{"formula": "tetragonal CuO", "sg": "P4₂/mmc", "case": "+2.4% biaxial strain in the (001) plane", "measured": "unstrained CuO (C2/c): volume = 10.13 Å³/atom (diffraction)", "xc": "WC", "volume [A^3/atom]": 11}
{"formula": "cubic perovskite SrSnO₃", "measured": "SrSnO3 (Pnma): band gap = 4.0 eV (approximate value)", "xc": "GW (G0W0 from LDA)", "theoretical electronic band gap [eV]": 3.2}
{"formula": "orthorhombic FeSb₂S₄", "sg": "Pnma", "case": "at 3 GPa", "measured": "FeSb2S4 (Pnma) at ambient pressure: volume = 21.77 Å³/atom (diffraction)", "xc": "GGA-PBEsol", "remark": "doubtful", "volume [A^3/atom]": 18}
{"formula": "rhombohedral ordered CdSe₀.₂₅Te₀.₇₅", "sg": "R3m", "case": "at 4 GPa", "xc": "GGA-PBEsol", "volume [A^3/atom]": 30}
{"formula": "monoclinic ordered Ga₀.₂₅Sc₀.₇₅N", "sg": "C2/m", "xc": "GGA-PBEsol", "theoretical density [g/cc]": 5.006, "average nearest-neighbor distance [Å]": 2.186, "unit-cell parameter a [Å]": 10.30, "lattice constant b [Å]": 3.125, "cell length c [Å]": 5.436, "lattice parameter β (conventional cell) [degrees]": 98.98}
{"formula": "tetragonal MoAs", "sg": "I4₁md", "xc": "PET-MAD-S 1.6 (machine-learned potential)", "formation energy per atom [eV per atom]": -0.2}
{"formula": "hexagonal RbSn₂AsBr₂", "sg": "P6̄m2", "xc": "SevenNet-l3i5 (machine-learned potential)", "remark": "without LO-TO splitting", "highest optical phonon frequency at Γ [1/cm]": 131}
{"formula": "rhombohedral NaBa₃BiO₆", "sg": "R3̄c", "case": "+1% uniaxial strain along [1-100]", "xc": "LDA", "strain energy per atom [meV atom⁻¹]": 0.500, "σ (uniaxial, tension positive) [GPa]": 1.113}